CuBC$_4$N$_4$ (copper(I) tetracyanoborate) in P-43m, #215
functional: DD-r2SCANH with spin-orbit coupling
theoretical bandgap energy: 6.3 eV

Co$_5$Fe$_2$ in C2/m, #12
functional: DFT (r2SCAN)
crystal density: 8.59 g/cc
ΔE vs. competing phases: 11 meV/atom
atomization energy per atom: 4.82 eV per atom
electronic density of states at the Fermi level N(E$_F$): 0.70 per eV per atom

InCd$_6$Sr$_2$ (001) surface in Cmcm, #63
functional: DFT (r2SCAN)
E$_{vac}$ − E$_F$: 3.8 eV

rock-salt germanium monotelluride
functional: rev-vdW-DF2
crystal density: 6.16 g/cc
ΔE vs. competing phases: 15 meV/atom
measured: density = 6.14 g/cm³ (halite)

InV2O6 in C2/m
functional: DFT (r2SCAN)
heat of formation: -2.4 eV per atom

TiPr$_3$Sb$_5$ in P6$_3$/mcm, #193
functional: DFT (r2SCAN)
remark: 4f levels left out
theoretical bandgap energy: 0.0 eV

Zn$_2$MgSe$_3$ in Imm2, #44
functional: HISS
HISS-predicted energy gap: 3.27 eV
theoretical E$_g$^dir − E$_g$ (HISS): 0.00 eV

Cs$_3$BAsP in Cc, #9
functional: DFT (r2SCAN)
aa component of the lattice thermal conductivity tensor at room temperature (BTE with r2SCAN force constants): 0.40 W m-1 K-1
lattice contribution to the thermal conductivity along b at room temperature (Boltzmann transport, r2SCAN meta-GGA): 0.29 W m-1 K-1
κ$_{ph}$ ∥ c (300 K, BTE, r2SCAN): 0.38 W m-1 K-1
phonon mean free path at 50% cumulative lattice thermal conductivity at room temperature (BTE, r2SCAN): 13.3 nm
r2SCAN-BTE orientationally averaged lattice thermal conductivity at room temperature in the isotopically pure limit: 0.35 W m-1 K-1
Γ$_{4ph}$/Γ$_{total}$ of heat-carrying phonons at room temperature (r2SCAN, BTE): 18.1 %

Al$_2$InP$_3$ in Cmc2$_1$, #36, temperature: 300
functional: DFT (r2SCAN)
largest eigenvalue of κ$_{lat}$ (r2SCAN, phonon BTE, T = 300 K): 27.95 W m-1 K-1
r2SCAN-BTE orientationally averaged lattice thermal conductivity at room temperature in the isotopically pure limit: 26.88 W m-1 K-1
Γ$_{4ph}$/Γ$_{total}$ of heat-carrying phonons at room temperature (r2SCAN, BTE): 7.0 %
phonon mean free path at 50% cumulative lattice thermal conductivity at room temperature (BTE, r2SCAN): 666.8 nm
aa component of the lattice thermal conductivity tensor at room temperature (BTE with r2SCAN force constants): 25.87 W m-1 K-1
lattice contribution to the thermal conductivity along b at room temperature (Boltzmann transport, r2SCAN meta-GGA): 26.67 W m-1 K-1

InAgCa$_2$ in Fm-3m, #225
functional: DFT (r2SCAN)
theoretical bandgap energy: 0.0 eV

Cu$_2$Sc$_2$P$_3$ in C2/m, #12
functional: DFT (r2SCAN)
rms electron velocity at the Fermi level: 3.48 10⁵ m/s
plasma frequency ω$_p$ along a: 1.03 eV
b-axis plasma frequency: 1.53 eV
plasma frequency along the c axis: 1.22 eV

SnLaO (101) surface in P4/nmm, #129
functional: r2SCAN+rVV10
E$_{vac}$ − E$_F$: 3.3 eV

Zn$_4$MgS$_5$ in P3m1, #156
functional: hybrid DFT (HSE06)
theoretical direct band gap: 3.45 eV

MgCaSrAs$_2$ in Cmc2$_1$, #36
functional: r2SCAN+rVV10
largest eigenvalue of κ$_{lat}$ (r2SCAN, phonon BTE, T = 300 K): 3.63 W m-1 K-1

AlGaCu$_2$S$_4$ in I-4, #82
functional: DFT (r2SCAN)
largest eigenvalue of κ$_{lat}$ (r2SCAN, phonon BTE, T = 300 K): 8.31 W m-1 K-1

Sn$_2$Sr$_3$O$_7$ (100) surface in Cmc2$_1$, #36
functional: DFT (r2SCAN)
specific surface energy: 0.8 J m-2

CaCu3Zn2 in Cmmm
functional: DFT (r2SCAN)
crystal density: 6.41 g/cc
ΔE vs. competing phases: 0 meV/atom
atomization energy per atom: 2.99 eV per atom
electronic density of states at the Fermi level N(E$_F$): 0.43 per eV per atom

GaMgAgTe$_3$ in Cm, #8
functional: strained cells' stresses (r2SCAN+rVV10)
longitudinal elastic stiffness given to AMSET: 63 GPa

Sn4TeS3 in Pm
functional: DFT (r2SCAN)
heat of formation: -0.4 eV per atom

V$_2$TiRb$_2$O$_8$ in P4bm, #100
functional: DFT (r2SCAN)
G-modulus: 19 GPa
Young's modulus (Y): 49 GPa

Ba3SrTa2O9 in P63/m
functional: DFT (r2SCAN)
net spin moment: 0.0 μB/atom

CrO$_5$P in P4/n, #85
functional: hybrid DFT (HSE06)
theoretical direct band gap: 3.41 eV

GaZnLiSe$_3$ in Cm, #8
functional: r2SCAN+rVV10
G-modulus: 22 GPa
Young's modulus (Y): 58 GPa

Nb$_2$Mg$_4$O$_9$ in P-3c1, #165
functional: G0W0 from r2SCAN (with r2SCAN's spin-orbit coupling added)
theoretical lowest direct G₀W₀ quasiparticle gap including SOC: 6.20 eV
smallest vertical gap minus band gap by single-shot GW including spin-orbit effects: 0.00 eV

1T'-tantalum ditelluride in C2/m, #12
functional: vdW-DF3-opt2
theoretical bandgap energy: 0.0 eV
measured: band gap = 0 eV (metallic, no gap)

NiNb$_3$ in Pm-3n, #223
functional: G0W0 from r2SCAN
G0W0 electron lifetime at 2 eV: 5.2 fs
inelastic mean free path (IMFP) of 2 eV electrons from G₀W₀: 2.6 nm
inelastic mean free path (IMFP) of 5 eV electrons from G₀W₀: 0.5 nm
hot-hole lifetime at 2 eV (G0W0): 4.7 fs
inelastic scattering length of holes at 2 eV in the G0W0 approximation: 0.74 nm

AlScY in Cmcm, #63, gap: HSE06
functional: an index that was given by hand
remark: with an index that was given by hand
mask ΔBF between two pitches: 20.0 nm
absorber thickness for OD = 3 at λ = 193 nm: 77 nm
dense L/S contrast of the mask: 94.9 %
refractive index n of the film at 193 nm: 0.52
k (film, λ = 193 nm): 1.54

NiNa$_3$O$_3$ in P-1, #2
functional: r2SCAN+U
maximum magnetic moment on an individual atom: 1.84 μB
magnetisation μ$_{0M}$: 0.00 T
energy advantage of parallel spin alignment over the best alternative arrangement: -2 meV per magnetic atom

CrAg$_2$F$_8$ in P-1, #2
functional: DFT (r2SCAN)
heat of formation: -2.0 eV per atom

Ga$_3$RhYGe in I4/mmm, #139
functional: DFT (r2SCAN)
atomic volume: 18 A^3/atom

Sn$_3$Os$_2$ in Pbcn, #60
functional: hybrid DFT (HSE06)
theoretical direct band gap: 0.69 eV

CuS$_2$ (copper disulfide) in Pa-3, #205, (100) slab
functional: DFT (r2SCAN)
specific surface energy: 0.3 J m-2